| formula | space group | method | result | experimental value |
|---|---|---|---|---|
| Ga2STe2 | Cc | r2SCAN meta-GGA | ρ 4.829 g/cm³; average nearest-neighbor distance 2.397 angstrom; lattice parameter a 12.29 angstrom; b-axis lattice constant 6.990 angstrom; c-axis length 7.955 angstrom; β (conventional cell) 120.8 deg | - |
| V-In compound V2In | I4/mmm | r2SCAN meta-GGA | ρ 7.556 g/cm³; average nearest-neighbor distance 2.625 angstrom; lattice parameter a 3.184 angstrom; c-axis length 9.393 angstrom; mean distance between the indium site and the 14 closest atoms 2.973 angstrom | - |
| strontium gold germanide (SrAu2Ge2) | I4/mmm | r2SCAN meta-GGA | ρ 9.397 g/cm³; average nearest-neighbor distance 2.787 angstrom; lattice parameter a 4.587 angstrom; c-axis length 10.53 angstrom; mean distance between the germanium site and the 4 closest atoms 2.611 angstrom | density 9.89 g/cm³ (ThCr2Si2 type, X-ray density, X-ray diffraction), a = 4.51, c = 10.35 Å (single crystal, single-crystal X-ray diffraction) |
| magnesium niobium oxide (MgNb2O6) | Amm2 | HSE06 hybrid DFT | ρ 3.313 g/cm³; average nearest-neighbor distance 1.854 angstrom; lattice parameter a 5.484 angstrom; b-axis lattice constant 5.506 angstrom; c-axis length 10.16 angstrom; mean first-shell distance ⟨R⟩ for the Nb site 1.881 angstrom | MgNb2O6 (magnocolumbite, Pbcn): density 4.99 g/cm³ |